{"compound": "GeSe", "space_group": "P63mc", "method": "HSE", "computed minimum direct band gap [eV]": 1.707, "expt.": "GeSe (orthorhombic layered, Pnma): smallest direct gap = 1.21 eV (300 K, photoreflectance)"}
{"compound": "PbBrI", "space_group": "P3m1", "system": "-0.8% biaxial strain in the (0001) plane", "method": "r²SCANh", "computed minimum direct band gap [eV]": 3.296}